rev-vdW-DF2 run on SnHgSe2 (R3m, no. 160) finished: calculated band gap = 0.41 eV
optB86b-vdW run on GeGaSbSe (P3m1), sheet, 1 layer finished: calculated band gap = 0.55 eV
HSE06 hybrid DFT run on stannite Cu2CdGeS4 finished: calculated band gap = 1.65 eV [observed: Cu2CdGeS4 (Pmn21): band gap 2.04 eV (powder, external quantum efficiency edge)]
r2SCAN meta-GGA run on Y3IrO7 (C2221, no. 20) (remark: not the ground state) finished: calculated band gap = 0.00 eV
r2SCAN meta-GGA run on KZrTe2 (R3m), (11-20) surface, 4.1 Å film (remark: doubtful: the cell's symmetry or starting geometry may have kept it from a lower structure) finished: calculated band gap = 0.00 eV
r2SCAN meta-GGA run on Ta2NbSiC4(11-20) (P3m1, no. 156), film 4.9 angstroms in thickness finished: calculated band gap = 0.00 eV
HSE06 hybrid DFT run on ScNiAl(10-10) (P-62m, no. 189), film 11.8 angstroms in thickness finished: calculated band gap = 0.00 eV
HSEsol run on Hf5CN4 (C2/m), (100) surface, 9.2 Å film finished: calculated band gap = 0.00 eV
HSE06 hybrid DFT run on KTlCu2Cl4 (I222, no. 23) finished: calculated band gap = 4.03 eV
HISS run on W2Mo13(110) (P-1, no. 2), film 8.4 angstroms in thickness finished: calculated band gap = 0.00 eV
r2SCAN meta-GGA run on Cu2SiSe3 (Cmc21), (100) surface, 17.2 Å film finished: calculated band gap = 1.22 eV
DFT (PBEsol) run on In2AlPAs2(10-10) (P-3m1, no. 164), film 13.4 angstroms in thickness finished: calculated band gap = 0.00 eV
HSE06 hybrid DFT run on Au5BiS4(100) (P-1, no. 2), film 8.1 angstroms in thickness finished: calculated band gap = 1.53 eV
DFT (PBEsol) run on PtPd2Au (R-3m, no. 166) finished: calculated band gap = 0.00 eV
HSE06 hybrid DFT run on YCuAs2 (I4/mmm) finished: calculated band gap = 0.00 eV
HISS run on MoCoP (Pnma, no. 62) finished: calculated band gap = 0.00 eV
HSE06 hybrid DFT run on Bi2SSe2(001) (Pnma, no. 62), film 5.8 angstroms in thickness finished: calculated band gap = 1.32 eV
HSE06 hybrid DFT run on Ru4Rh5(100) (I4/mmm, no. 139), film 8.0 angstroms in thickness finished: calculated band gap = 0.00 eV
HSE06 hybrid DFT run on ordered RbI0.25Cl1.75 (Amm2, no. 38) finished: calculated band gap = 3.16 eV
HSE06 hybrid DFT run on double perovskite La2NiPtO6(010), film 5.7 angstroms in thickness finished: calculated band gap = 1.35 eV
DFT-LDA run on Sc2S2Te (Cm) (remark: doubtful: the gap is so narrow that the bands may be crossed or inverted) finished: calculated band gap = 0.05 eV
HSE03 run on SnSe, (110)-oriented film, roughly 8 Å in thickness, outermost Se sites occupied by S finished: calculated band gap = 1.01 eV
HSE06 hybrid DFT run on Co4Ni5Pt (Amm2, no. 38) finished: calculated band gap = 0.00 eV
DFT (PBEsol) run on Ag3BiTe4 (Pmn21), (010) surface, 15.5 Å film finished: calculated band gap = 0.00 eV